DFT results

compound  symmetry  method  atomic volume [Å3/atom]  expt.
In₃PSbAs  Pmm2  r2SCAN+D3(BJ)  29.1  -
TiNbO₄  I-4m2  CHGNet 0.3.0 (machine-learned potential)  12.6  -
AgPbSn  Fmmm  DFT-PBEsol  24.0  -
TiN  -  DFT-PBE  9.6  volume = 9.51 Å³/atom (diffraction)
ordered BiSbSe₀.₅Te₂.₅  Pm  SevenNet-l3i5+D3(BJ) (machine-learned potential)  31.7  -
Ga4Sb3As  P-43m  DFT (LDA)  26.3  -
YSc₄N₅  I4/mmm  DFT-PBEsol  11.9  -
BiRuO₃  R3c  DFT-PBE  12.3  -
CuSnO₂  P4mm  PBE+D3(BJ)  15.5  -
MgAl₂Se₄ spinel  -  DFT-PBEsol  22.1  -
ordered Mg₀.₅Zn₀.₅O  R-3m  SevenNet-0 (machine-learned potential)  9.9  -
TiGe₂O₆  C2  SevenNet-0 (machine-learned potential)  16.4  -